LDA predicts that CSi$_{9}$ (I-4) (+3% shear strain between [100] and [001]) has a theoretical min. direct gap of 1.012 eV.
GW (G0W0@PBE) predicts that wurtzite AlN (P63mc) has a theoretical min. direct gap of 5.654 eV. Experimentally, AlN (P63mc) has a band gap of 6.2 eV (adamantine, 300 K).
HSEsol predicts that cubic cesium chloroplatinate (Fm-3m, No. 225) (-0.75% uniaxial strain along [001]) has a theoretical min. direct gap of 3.418 eV. In experiments on unstrained Cs2PtCl6 (Fm-3m), the optical gap is 2.16 eV (powder).
HSE06@PBE predicts that magnesium zinc oxide (Mg$_{3}$Zn$_{5}$O$_{8}$) (P3m1) has a theoretical min. direct gap of 2.919 eV.
HSE06@PBE predicts that indium gallium aluminum oxide (In$_{2}$GaAlO$_{6}$) (Cm) (+1.5% uniaxial strain along [010]) has a theoretical min. direct gap of 3.623 eV.
HSE06@PBE predicts that alpha-quartz-type GaAsO4 (P3121) has a theoretical min. direct gap of 5.199 eV.
mBJ gives ScAlO3 (R3) a theoretical min. direct gap of 5.804 eV.
HSE06@PBE gives LaLuO3 (P3m1) (-1% biaxial strain in the (0001) plane) a theoretical min. direct gap of 6.356 eV. In the lab, LaLuO3 (Pnma) shows an optical gap of 5.6 eV (at an unstated temperature, on a single crystal).
HSE06 predicts that LiNaSO (P3m1) has a theoretical min. direct gap of 1.515 eV.
LDA predicts that stannite CdCu$_{2}$SiTe$_{4}$ (I-42m) has a theoretical min. direct gap of 0.301 eV.
PBE0 gives BiScO3 (P3m1) a theoretical min. direct gap of 3.013 eV.
PBE predicts that Sc$_{6}$BN$_{7}$ (C2/m) (remark: doubtful: the gap is so narrow that the bands may be crossed or inverted) has a theoretical min. direct gap of 0.731 eV.